Computed values

- Pt3PdS8 (R-3m): r²SCAN+rVV10 calculated bandgap energy 0.53 eV
- ZrTaV4 (Cm): PET-OMAD-S (machine-learned potential) Voigt–Reuss–Hill shear modulus 22.45 GPa, Hill-averaged Young's modulus 64.15 GPa, frequency of the highest optical mode at Γ in the computed cell 332.2 1/cm, configurational energy (Pmma ordering taken as zero) 0.961 meV per atom, VRH Poisson's ratio 0.429, longitudinal sound velocity v_l (polycrystalline) 4.563 km/s
- Zr2MnCu (P4/mmm), P4/mmm chemical order, 67% hetero-pairs: r2SCAN average DOS within approximately ±0.4 eV of the Fermi level 0.853 states/eV per atom, total energy minus that of the P4/mmm configuration in which 33% of pairs are unlike 44.35 meV per atom
- TlUF6 (R-3): PBEsol lowest zone-center optical phonon frequency (negative if imaginary) 28.39 1/cm
- NbTa2Fe3 (P4/mmm): PET-OMat-S (machine-learned potential) atomic volume 14.4 Å³ per atom
- Ba2InP2 (Cmc21): rMS-RPBEl (remark: doubtful) average DOS within approximately ±0.2 eV of the Fermi level 0.279 states/eV per atom
- La3Sc3P2As3Sb (Cm): PET-MAD-S 1.6 (machine-learned potential) lowest zone-center optical phonon frequency (negative if imaginary) 59.89 1/cm
- Mo4AuGeC2 (P-6m2): PBEsol average DOS within approximately ±0.2 eV of the Fermi level 0.569 states/eV per atom
- TaSiGe (P3_112), uniaxial [0001] strain of -0.8%: HSE03 average DOS within approximately ±0.2 eV of the Fermi level 0.297 states/eV per atom, E_strained − E_unstrained 1.350 meV per atom, axial stress under uniaxial loading (tensile positive) -3.698 GPa
- HfO2 (Pbcn), +1.5% [001] uniaxial strain, lateral dimensions fixed: HSE06 CBM effective mass 0.93 m0
- V6WFe (Amm2): HISS calculated bandgap energy 0.00 eV
- ordered IrSbTe0.25S0.75 (R3), at the lattice parameters of Ir4Bi4TeS3: revPBE0 calculated bandgap energy 2.38 eV
- Ti5WCo4 (P4/mmm): WC (remark: doubtful: it includes the strain energy of another functional's geometry) formation energy per atom -0.32 eV per atom
- CrPt2In (P4/mmm), (001) in-plane biaxial strain of +2.4%: r2SCAN magnetic moment per atom 0.00 μB/atom
- Au2Cu3NiGa2 (Amm2): r2SCAN average DOS within approximately ±0.2 eV of the Fermi level 0.344 states/eV per atom, Voigt–Reuss–Hill shear modulus 30.83 GPa, Hill-averaged Young's modulus 86.55 GPa, VRH Poisson's ratio 0.404, longitudinal sound velocity v_l (polycrystalline) 4.014 km/s, polycrystalline shear wave velocity 1.614 km/s
- W2RuNi (P4/mmm): HSE06 formation energy per atom 0.05 eV per atom
- ordered In0.5Al0.5WO4 (P-3m1): MACE-MPA-0 (machine-learned potential) lowest zone-center optical phonon frequency (negative if imaginary) 30.54 1/cm
- K2CdGe (Cmcm), under an applied pressure of 1 GPa: PBEsol atomic volume 31.0 Å³ per atom
- Cs2CdSnTeSe3 (Cm), at the lattice parameters of Cs2ZnSnTeSe3: PBEsol hole effective mass (harmonic mean over directions) 0.522 m0
- Pb4GeS4Se (R3m), at the lattice parameters of Sn4GeS4Se: LDA (remark: doubtful: the gap is so narrow that the bands may be crossed or inverted) calculated bandgap energy 0.10 eV
- alpha-B, (11-20) in-plane biaxial strain of +0.8%: PBEsol CBM effective mass 0.66 m0; vs measured: unstrained B (β-rhombohedral, R-3m): electron mass = 4.5 m_e
- Au7AgPdSn3 (Imm2): LAK average DOS within approximately ±0.4 eV of the Fermi level 0.266 states/eV per atom
- SrVF6 (R-3m), spins antiparallel between neighbouring (10-10) planes: optB88-vdW largest on-site spin moment 0.901 μ_B
- ordered In0.5Ga0.5P (P3m1): PBEsol CBM effective mass 0.09 m0; vs measured: In0.5Ga0.5P (alloy, F-43m): electron mass = 0.092 m_e (film, optically detected cyclotron resonance)
- WAs (Cmcm), +3% biaxial strain in the (001) plane, other dimensions held: PBEsol average DOS within approximately ±0.4 eV of the Fermi level 0.599 states/eV per atom, E_strained − E_unstrained 38.40 meV per atom, mean biaxial stress (tension positive) 12.17 GPa
- PdAl3Bi3 (I4mm): LDA calculated bandgap energy 0.00 eV
- CaHgGa6 (P4/mmm), at 5 GPa: LDA (VWN) average DOS within approximately ±0.2 eV of the Fermi level 0.258 states/eV per atom
- Ta5Mn (Cmmm): r2SCAN atomic volume 16.8 Å³ per atom
- V2MoAl (P4_2/mmc): PBEsol atomic volume 14.0 Å³ per atom
- PbHg4SeTe4 (Imm2), on the lattice of CdHg4SeTe4: PBEsol calculated bandgap energy 0.58 eV
- Co2Pt7 (P-31m): OFR2 atomic volume 14.3 Å³ per atom
- CaHfPb2O6 (F-43m): OFR2 atomic volume 14.2 Å³ per atom